Computed values

[HSE06+D3(BJ)] chalcopyrite SnBeAs2 in I-42d, (110) facet, 15.8 Å thick: computed lowest direct band-gap energy E_dir = 1.344 eV
[PBE] GeSi5 in P3m1, (11-20) surface, 3.9 Å film, hydrogen-capped: computed lowest direct band-gap energy E_dir = 2.127 eV
[HSE06+D3(BJ)] β-PbO in Pbcm, sheet, 2 layers: computed lowest direct band-gap energy E_dir = 3.597 eV; vs experiment: bulk PbO (P4/nmm): smallest direct gap 2.84 eV (300 K, optical absorption)
[HSE06@PBE] CaSrSi in Pnma: computed lowest direct band-gap energy E_dir = 0.847 eV
[PBEsol+D3] orthorhombic diantimony triselenide: computed lowest direct band-gap energy E_dir = 0.781 eV; vs experiment: smallest direct gap 1.17 eV (orthorhombic, 298 K)
[r2SCAN+rVV10] wurtzite GaN in P63mc: computed lowest direct band-gap energy E_dir = 2.300 eV; vs experiment: band gap 3.4 eV (hexagonal)
[HSE06@PBE] SnSiO4 in Pc, (010) facet, 16.0 Å thick: computed lowest direct band-gap energy E_dir = 4.632 eV
[PBE+D3] λ-lanthanum orthoborate, (010) facet, 5.1 Å thick: computed lowest direct band-gap energy E_dir = 3.835 eV
[HSE06] B1 aluminium nitride: computed lowest direct band-gap energy E_dir = 7.156 eV; vs experiment: AlN (F-43m): smallest direct gap 5.93 eV (film, spectroscopic ellipsometry)
[HSE06@PBE] SiGe in Imm2, (010) facet, H-terminated 5.9 Å slab: computed lowest direct band-gap energy E_dir = 2.101 eV
[revPBE] CaGaGeH in P3m1, (11-20) surface, 4.2 Å film: computed lowest direct band-gap energy E_dir = 1.165 eV
[PBE] Mg2ZnSTe2 in P3m1, (11-20) surface, 4.3 Å film: computed lowest direct band-gap energy E_dir = 2.549 eV